formula, space group, case, measured, theory, remark, result
Zn6SeS2Te3, P31m, +1.6% biaxial strain in the (0001) plane, -, PET-OMat-S (machine-learned potential), without LO-TO splitting, ω_max(Γ) 275 cm^-1
tungsten(VI) sulfide, "P6/mmm, no. 191", -, -, PBEsol, -, average volume per atom 27.3 Å³ per atom
HfZrS₃Se, "P3m1, no. 156", under uniaxial strain of +2% in the [0001] direction, -, PBE+D3(BJ), without LO-TO splitting, ω_max(Γ) 331 cm^-1
W₂SnReS₈, "P3m1, no. 156", -, -, rVV10, -, "near-Fermi-level density of states (DOS, window half-width ≈ 0.4 eV) 0.276 states/eV per atom"
Mo₄CoPtNi₂, "P4/mmm, no. 123", at the lattice parameters of Fe₄CoPtNi₂, -, PBE, -, "near-Fermi-level density of states (DOS, window half-width ≈ 0.2 eV) 0.816 states/eV per atom"
Co₃Pb₂S₂, "R3̄m, no. 166", -, -, SevenNet-l3i5 (machine-learned potential), -, E_form -0.25 eV per atom
SrLaFe2O6, P4/mmm, spins alternating (001) planes, -, PBE, -, average volume per atom 11.8 Å³ per atom
BiSb₃Se₃Te₃, "R3m, no. 160", "biaxially strained by -2.25% in the (001) plane, cell otherwise fixed", -, rev-vdW-DF2, -, strain-induced change in total energy 11.07 meV atom⁻¹; mean in-plane stress σ∥ (positive = tensile) -2.549 GPa
Y₂Sc₃AlN₆, "P3m1, no. 156", -, -, r2SCAN, doubtful: it includes the strain energy of another functional's geometry, E_form -1.91 eV per atom
w-aluminium nitride, -, -, volume 10.43 Å³/atom (diffraction), PBEsol, -, average volume per atom 10.5 Å³ per atom
VSbO₃, "Cc, no. 9", -, -, PBE+U, -, unit cell dimension a 9.876 Å; unit-cell edge length b 5.716 Å; cell parameter along the c axis 5.877 Å; lattice parameter β (conventional cell) 124.0 degrees
WMoO₆, "Fm3̄m, no. 225", -, -, PET-OMAD-S (machine-learned potential), -, lowest zone-center optical phonon frequency (negative if imaginary) -239.7 cm^-1
6H-cadmium diiodide, "P3̄m1, no. 164", -3% isotropic strain within the (0001) plane, "CdI2 (P63mc): smallest direct gap 3.8 eV (at an unstated temperature, by optical reflectivity, on a single crystal)", HSE06@PBE, -, calculated Eg^dir 3.064 eV
TaCo₃, "R3̄m, no. 166", -1.2% isotropic strain within the (0001) plane, -, EAM (force field), -, strain-induced change in total energy 4.445 meV atom⁻¹; mean in-plane stress σ∥ (positive = tensile) -4.996 GPa
LaYAl2O6, I-42m, +0.8% uniaxial strain along [100], -, PBEsol, -, cell parameter along the c axis 7.527 Å; density 5.978 g cm⁻³; mean nearest-neighbor separation 1.994 Å; shortest center-to-vertex distance in the Y coordination polyhedron 2.329 Å; distance from Y to its farthest first-shell neighbor 2.652 Å; average lateral strain -0.175 %
beta-tin elemental silicon, "I4₁/amd, no. 141", +2% isotropic strain within the (001) plane, "unstrained Si (diamond, Fd-3m): highest zone-centre phonon 521 cm⁻¹ (Raman scattering)", PET-OMAD-S (machine-learned potential), without LO-TO splitting, ω_max(Γ) 304 cm^-1